compound & space group & case & method & remark & result & lab value \\
\hline
ZrSe2 & - & two-dimensional crystal & DFT-PBE & - & electron affinity 5.12 eV & - \\
AlInO3 & #161 & - & DFT-PBEsol & - & mean electron mass 0.27 electron masses & - \\
A15 SnNb3 & #223 & - & vdW-DF-cx & - & calculated band gap 0.00 eV & band gap = 0 eV (A15, a metal, no gap) \\
BaCaSn2O6 & P4/mmm & - & DFT-PBE & - & volume 14.4 Å³ per atom & - \\
WGeSi & I4mm & +0.5% biaxial strain in the (001) plane & DFT-r2SCAN & - & density of states within about 0.2 eV of the Fermi level 0.118 states/eV per atom & - \\
MoCr3As4 & #10 & - & DFT-PBEsol & - & mean distance from the Mo site to its 8 nearest neighbours 2.625 Å & - \\
CuLiS & #194 & (0001) biaxial strain, ε = +3% & LDA (VWN) & - & mean electron mass 0.12 electron masses & - \\
ZnO & - & - & GW (G0W0@LDA) & - & calculated smallest direct gap 2.301 eV & band gap = 3.2 eV (wurtzite) \\
AlB2-type TaB2 & #191 & external pressure of 4 GPa & DFT-PBE & - & density of states within about 0.2 eV of the Fermi level 0.347 states/eV per atom; mean Fermi velocity 8.603 10⁵ m/s; Drude plasma energy (mean over directions) 9.123 eV; Drude plasma energy (in the basal plane) 8.994 eV; Drude plasma energy (along c) 9.374 eV; resistivity times mean free path, ρλ (mean over directions) 5.783 10⁻¹⁶ Ω m² & - \\
VO2 & - & two-dimensional crystal & DFT (LDA) & - & mean distance to the nearest neighbour 1.905 Å; height between the outermost atoms 1.976 Å; lattice constant a 2.821 Å; mean distance from the O site to its 3 nearest neighbours 1.905 Å & - \\
GeSi3C3Sn & #156 & - & PET-OMat-S (machine-learned potential) & - & bulk modulus 129 GPa & - \\
Sn2Cu2AuAg3 & #38 & external pressure of 20 GPa & MACE-MPA-0 (machine-learned potential) & - & volume 15.4 Å³ per atom & - \\
MgIn & R-3m & - & MACE-MPA-0 (machine-learned potential) & - & volume 24.0 Å³ per atom & MgIn (P4/mmm): volume = 23.03 Å³/atom (diffraction) \\
WTaS4 & - & two-dimensional crystal & DFT-PBEsol & - & density of states within about 0.2 eV of the Fermi level 0.409 states/eV per atom & - \\
pyrophanite (TiMnO3) & - & (0001) biaxial strain, ε_∥ = -4.5%, ε_⊥ = 0 & rigid-ion Morse (force field) & - & energy relative to the unstrained cell 64.74 meV/atom; mean in-plane stress, positive in tension -22.66 GPa & - \\
AlGaP2 & #115 & uniaxial strain ∥ [001]: -0.75% & DFT-PBEsol & - & volume 20.2 Å³ per atom & - \\
ZrTiSr2S6 & #123 & - & LAK & doubtful: so small a gap may close between the k-points & calculated band gap 0.06 eV & - \\
Cu3CrF6 & I4/mmm & - & PBE+U & - & largest spin moment on one atom 3.020 μB & - \\
3C-SiC & F-43m & -0.5% biaxial strain in the (111) plane & DFT (LDA) & - & volume 10.0 Å³ per atom & unstrained SiC (F-43m): volume = 10.35 Å³/atom (diffraction) \\
AlNbTiC & #187 & P-6m2 atomic arrangement with 0% mixed pairs & DFT-PBEsol & - & density of states within about 0.4 eV of the Fermi level 0.367 states/eV per atom; energy relative to the P-3m1 order 2.606 meV/atom & - \\
Hf8O13 & #148 & (10-10) biaxial strain, ε = +0.8% & DFT-PBE & doubtful & hole mass (harmonic mean over directions) 0.732 m_e & - \\
Sr2HfTiO6 & P4/mmm & - & DFT-PBEsol & - & volume 13.0 Å³ per atom & - \\
Rb2N2O3Se2S & #6 & (001) biaxial strain, ε = +0.8% & MACE-MPA-0+D3(BJ) (machine-learned potential) & - & volume 24.0 Å³ per atom & - \\
GeBiSbSe4 & - & two-dimensional crystal & DFT-PBE & - & mean distance to the nearest neighbour 2.812 Å; height between the outermost atoms 10.64 Å; lattice constant a 4.062 Å; mean distance from the Se site to its first shell of neighbours 2.953 Å & - \\